* Ca4Au3Sb [I4/mmm, tetragonal], nickel-on-gold substitution (Ni_Au) (14-fold site), 1 in 12: r2SCAN a-axis lattice constant 5.217 Å, cell length c 14.47 Å, doped-site bond distance d_avg, averaged over the 14 nearest neighbours 3.368 Å, atomic volume change ΔΩ/Ω0 -0.806 %
* LaAu2Ag2 [I4/mmm, tetragonal]: PET-OMAD-S (machine-learned potential) ΔHf -0.40 eV/atom
* ScNb2Rh9 [P4/mmm, tetragonal]: HSE06 second-order elastic constant C33 393.4 GPa, second-order elastic constant C44 179.8 GPa, ν_VRH 0.252
* Sr2NiZn2P3 [P63/mmc], Zr substituting for Sr, 1 in 12: PBEsol (remark: doubtful) total spin moment per cell 0.000 Bohr magnetons, maximum atom-resolved spin moment 0.000 Bohr magnetons
* BaSI [C2/m, monoclinic], (010) face, 9.5 Å film: r2SCAN ionization energy 4.55 eV
* Al7P4SbAs2 [P1, triclinic]: PBEsol ΔHf -0.45 eV/atom
* ordered Mg0.4Hg0.2Zn0.4S [Cm, monoclinic], neutral sulfur vacancy (V_S) (next to 3 Mg and 1 Zn), 30-atom cell, from the pure elements: r2SCAN (remark: doubtful: it includes the strain energy of another functional's geometry) defect formation enthalpy ΔHf 4.25 eV
* ordered In0.625Al0.375P0.125Sb0.875 [Pm, monoclinic], neutral indium vacancy (V_In) (site 5 of 5), 32-atom cell: vdW-DF2 computed energy separation between the highest filled and lowest empty states 0.000 eV
* Ni3AuSn2Sb [P1]: HISS D(E) averaged from about 0.4 eV below to about 0.4 eV above EF 0.304 states/eV per atom
* Zr2Co2Sn [P4/mbm, tetragonal], (100) face, 14.2 Å film: PET-OMat-S (machine-learned potential) E_surf 1.48 J m⁻²
* BaScAuSe3 [P21/m, monoclinic], (010) face, 8.1 Å film: LDA computed band gap 1.61 eV
* BaMgPt2Al [I-4m2, tetragonal], (100) face, 4.3 Å film: rVV10 (remark: doubtful) D(E) averaged from about 0.2 eV below to about 0.2 eV above EF 0.572 states/eV per atom
* Na3MoO3F3 [R3, rhombohedral], neutral fluorine vacancy (V_F), 30-atom cell: DSH computed energy separation between the highest filled and lowest empty states 4.158 eV, total spin moment per cell 1 Bohr magnetons
* NbCoP [Pnma, orthorhombic]: HSEsol D(E) averaged from about 0.4 eV below to about 0.4 eV above EF 0.495 states/eV per atom
* Sr5Si4 [C2/m, monoclinic], (010) face, 4.8 Å film: PBEsol D(E) averaged from about 0.2 eV below to about 0.2 eV above EF 0.646 states/eV per atom
* HfRh2Zn [Fm-3m, cubic], neutral rhodium on the hafnium site (Rh_Hf), 32-atom cell, from the pure elements: HSE06 (remark: doubtful: it includes the strain energy of another functional's geometry) defect formation enthalpy ΔHf 3.45 eV
* KBaSb [P63/mmc, hexagonal], (11-20) face, 8.9 Å film: HSE06 (remark: doubtful: it includes the strain energy of another functional's geometry) E_surf 0.43 J m⁻²
* pyrite-type PbO2, hafnium-on-lead substitution (Hf_Pb), 1 in 8: HSE06 computed largest spacing between adjacent energy levels near the Fermi level 0.752 eV, computed energy separation between the highest filled and lowest empty states 0.752 eV; vs experiment: undoped PbO2 (β, P42/mnm): optical gap = 1.7 eV
* LiO [P42/mnm, tetragonal]: r2SCAN+D3(BJ) computed largest spacing between adjacent energy levels near the Fermi level 3.870 eV, computed energy separation between the highest filled and lowest empty states 3.870 eV; vs experiment: LiO (P63/mmc): optical gap = 3.0 eV (powder, 295 K, UV/Vis diffuse reflectance)
* Zr2TiZn3 [P4/mmm, tetragonal], (101) face, 9.2 Å film: r2SCAN+SOC work function φ 3.82 eV
* Sc3ZnAl3Ge2 [P-62m, hexagonal], (10-10) face, 11.7 Å film: r2SCAN D(E) averaged from about 0.2 eV below to about 0.2 eV above EF 0.338 states/eV per atom
* Mg2Pd [I4/mcm, tetragonal], (101) face, 10.5 Å film: HSE06 work function φ 3.78 eV
* Mg4YPt2 [P42/mnm, tetragonal], neutral boron at an interstitial site (B_i), 28-atom cell, from the pure elements: r2SCAN defect formation enthalpy ΔHf 0.96 eV
* FeCoNi3 [Cm, monoclinic]: RPA@PBEsol (remark: doubtful: it includes the strain energy of another functional's geometry) ΔHf -0.06 eV/atom
* BaMgCu2 [P63/mmc], (10-10) surface, 7.8 Å film: HSE12 (remark: doubtful: it includes the strain energy of another functional's geometry) E_surf 0.83 J m⁻²
* Pd12In3Sb [P4/mmm], neutral In vacancy (site 2 of 2), 32-atom cell, from the pure elements: r2SCAN defect formation enthalpy ΔHf 3.48 eV
* rock-salt InAs [Fm-3m], Mn substituting for In, 1 in 16: PBEsol (remark: doubtful) substitutional energy 0.12 eV
* TaIr2Cu [I4/mmm, tetragonal]: PBEsol θD from the mean sound velocity 346.6 K
* ordered Cs0.5Rb0.5BiS2 [C2, monoclinic], (100) face, 15.7 Å film: mBEEF (remark: doubtful: it includes the strain energy of another functional's geometry) E_surf 0.23 J m⁻²
* Sr3Ca4, film, in (101) orientation,, about 9 Å thick ({710} on the underlying cubic axes): PBEsol D(E) averaged from about 0.2 eV below to about 0.2 eV above EF 1.484 states/eV per atom
* ZrTa5Mo6 [Immm, orthorhombic]: PBEsol bulk elastic modulus 230 GPa
* Ti3RhZn2 [P4mm, tetragonal]: r2SCAN+D3(BJ) D(E) averaged from about 0.2 eV below to about 0.2 eV above EF 0.594 states/eV per atom